Simulation summary

With TPSS, we obtain for WTiO4 (tungsten titanium oxide) in Cmmm (biaxially strained by -0.5% in the (100) plane) a N(E) within ~0.2 eV of EF of 0.581 states/eV per atom.

With PBE, we obtain for AlB2-type tantalum diboride a N(E) within ~0.2 eV of EF of 0.338 states/eV per atom, an average Fermi velocity of 8.602 10⁵ m/s, an orientationally averaged unscreened plasma frequency of 9.041 eV, an ab-plane unscreened plasma frequency of 8.907 eV, a c-axis Drude plasma frequency of 9.304 eV and a directionally averaged resistivity–mean free path product of 5.804 10⁻¹⁶ Ω m².

Calculations on Li2RhGa in F-43m (+3% biaxial strain in the (001) plane) with SCAN yield a N(E) within ~0.2 eV of EF of 0.314 states/eV per atom and an average Fermi velocity of 7.927 10⁵ m/s.

Calculations on RhPt intermetallic in P4/mmm (biaxially strained by +0.8% in the (110) plane) with optB88-vdW yield a N(E) within ~0.2 eV of EF of 1.911 states/eV per atom, a total energy per atom referenced to zero strain of 2.101 meV atom⁻¹ and an average in-plane stress (σxx + σyy)/2 (tensile > 0) of 2.373 GPa.

With r2SCAN, we obtain for TaNbP2 (tantalum niobium phosphide) in Pmm2 a N(E) within ~0.2 eV of EF of 0.165 states/eV per atom.

With PBE, we obtain for PbBi in Pm-3m a N(E) within ~0.2 eV of EF of 0.623 states/eV per atom and an average Fermi velocity of 11.03 10⁵ m/s.

Measurements on FeB (Pnma) find an ordered moment of 1.1 μB (for Fe, 4 K, magnetisation). Calculations on FeB in I41/amd with revTPSS yield a N(E) within ~0.2 eV of EF of 0.594 states/eV per atom, a spin polarization P close to the Fermi level of -63.32 % and a max. atomic spin moment ms of 1.417 μ_B.

With LDA, we obtain for MoSiC2 in P-4m2 a N(E) within ~0.2 eV of EF of 0.665 states/eV per atom, an average Fermi velocity of 3.959 10⁵ m/s, a Voigt–Reuss–Hill shear modulus of 62.52 GPa, an aggregate Young's modulus Y (VRH) of 171.5 GPa, a C11 of 340.6 GPa and a C12 of 117.4 GPa.

With PBEsol, we obtain for CoNiSi2 (cobalt nickel silicide) in Pmn21 a N(E) within ~0.2 eV of EF of 0.361 states/eV per atom.

With PBE, we obtain for Ta4OsFe2Ir intermetallic in R-3m (uniaxial [0001] strain of -3.6%, laterally clamped) a N(E) within ~0.2 eV of EF of 0.809 states/eV per atom, a spin polarization P close to the Fermi level of 28.22 %, a max. atomic spin moment ms of 1.712 μ_B, a total energy per atom referenced to zero strain of 24.43 meV atom⁻¹ and a longitudinal stress in uniaxial tension (+) or compression (−) of -14.79 GPa.

With PBEsol, we obtain for indium monosulfide in P63mc (remark: doubtful) a N(E) within ~0.2 eV of EF of 0.488 states/eV per atom and an average Fermi velocity of 5.491 10⁵ m/s.

Calculations on InAuO (indium gold oxide) in Cmme with AM05 (remark: doubtful: it relaxed to a cell whose proportions differ from the given one's by over 8%) yield a N(E) within ~0.2 eV of EF of 0.088 states/eV per atom.

With rev-vdW-DF2, we obtain for CuInSn intermetallic in I4mm (remark: doubtful) a N(E) within ~0.2 eV of EF of 0.486 states/eV per atom and an average Fermi velocity of 9.670 10⁵ m/s.

Calculations on Ta2NbMoC4 (tantalum niobium molybdenum carbide) in Cm (biaxially strained by +2.4% in the (001) plane) with PBE yield a N(E) within ~0.2 eV of EF of 0.344 states/eV per atom, a total energy per atom referenced to zero strain of 24.39 meV atom⁻¹ and an average in-plane stress (σxx + σyy)/2 (tensile > 0) of 14.56 GPa.

With revPBE+D3(BJ), we obtain for AuAl in Pm-3m a N(E) within ~0.2 eV of EF of 0.336 states/eV per atom, an average Fermi velocity of 10.43 10⁵ m/s and a total energy with respect to the P21/m structure of 108.8 meV atom⁻¹.

Calculations on Ba2TiTaO6 (barium titanium tantalum oxide) in P4/mmm with PBE yield a N(E) within ~0.2 eV of EF of 0.251 states/eV per atom.

With PBEsol, we obtain for NaSb (sodium antimonide) in P4/mmm (remark: doubtful) a N(E) within ~0.2 eV of EF of 0.315 states/eV per atom.

Calculations on Cu2STe in P3m1 with PBEsol yield a N(E) within ~0.2 eV of EF of 0.693 states/eV per atom.

Calculations on NiCu3Al4 intermetallic in P4/mmm (biaxially strained by +0.75% in the (110) plane) with PBE yield a N(E) within ~0.2 eV of EF of 0.236 states/eV per atom.

With r2SCAN, we obtain for FePdNi2 intermetallic in R3m (ε_[0001] = -2%, uniaxial) a N(E) within ~0.2 eV of EF of 1.002 states/eV per atom, an average Fermi velocity of 3.144 10⁵ m/s, a spin polarization P close to the Fermi level of -72.20 %, a max. atomic spin moment ms of 3.045 μ_B, a total energy per atom referenced to zero strain of 4.549 meV atom⁻¹ and a longitudinal stress in uniaxial tension (+) or compression (−) of -5.625 GPa.

Calculations on TiCoNi2Al4 intermetallic in Pm (lattice parameters set to TiCoNi2Si4 values) with PBEsol yield a N(E) within ~0.2 eV of EF of 0.571 states/eV per atom.

Calculations on a 2D slab of manganese thiogallate (in-plane εxx = εyy = +1.5%) with PBE+rVV10L yield a N(E) within ~0.2 eV of EF of 0.272 states/eV per atom, a spin polarization P close to the Fermi level of 19.04 % and a max. atomic spin moment ms of 3.987 μ_B.

With r2SCAN, we obtain for PbSi3C3Sn in P3m1 (remark: doubtful) a N(E) within ~0.2 eV of EF of 0.178 states/eV per atom.

With PBE, we obtain for GeZnO2 in P4/nmm a N(E) within ~0.2 eV of EF of 0.142 states/eV per atom.

Calculations on CrMoN2 (chromium molybdenum nitride) in P-3m1 (under 8 GPa pressure) with LDA (remark: doubtful) yield a N(E) within ~0.2 eV of EF of 0.658 states/eV per atom and an average Fermi velocity of 4.494 10⁵ m/s.

With PBEsol, we obtain for CoPtAsI in P3m1 a N(E) within ~0.2 eV of EF of 0.702 states/eV per atom, an average Fermi velocity of 2.550 10⁵ m/s and a max. atomic spin moment ms of 0.002 μ_B.

With PBE, we obtain for PtVSi in F-43m a N(E) within ~0.2 eV of EF of 0.831 states/eV per atom, an average Fermi velocity of 3.629 10⁵ m/s, a spin polarization P close to the Fermi level of 56.91 % and a max. atomic spin moment ms of 1.504 μ_B.

Calculations on TiBiMn2O6 (titanium bismuth manganese oxide) in R3 with PBEsol yield a N(E) within ~0.2 eV of EF of 0.416 states/eV per atom, a spin polarization P close to the Fermi level of -99.99 % and a max. atomic spin moment ms of 4.182 μ_B.

Calculations on Hf2P (hafnium phosphide) in P-62m (biaxially strained by -3% in the (0001) plane) with PBE (remark: doubtful) yield a N(E) within ~0.2 eV of EF of 0.482 states/eV per atom.

Calculations on FeRu intermetallic in P4/nmm (biaxially strained by -1.5% in the (001) plane) with PBEsol yield a N(E) within ~0.2 eV of EF of 1.090 states/eV per atom, a spin polarization P close to the Fermi level of -1.65 %, a max. atomic spin moment ms of 2.245 μ_B, a total energy per atom referenced to zero strain of 5.516 meV atom⁻¹ and an average in-plane stress (σxx + σyy)/2 (tensile > 0) of -4.673 GPa.

With LDA (VWN), we obtain for LaMnCo intermetallic in Imma (biaxially strained by -3% in the (001) plane) a N(E) within ~0.2 eV of EF of 0.977 states/eV per atom, a spin polarization P close to the Fermi level of -14.53 % and a max. atomic spin moment ms of 2.547 μ_B.

Calculations on CsCl-type AgZn (biaxially strained by -2.25% in the (001) plane) with LAK yield a N(E) within ~0.2 eV of EF of 0.247 states/eV per atom, an average Fermi velocity of 14.93 10⁵ m/s and an average in-plane stress (σxx + σyy)/2 (tensile > 0) of -0.548 GPa.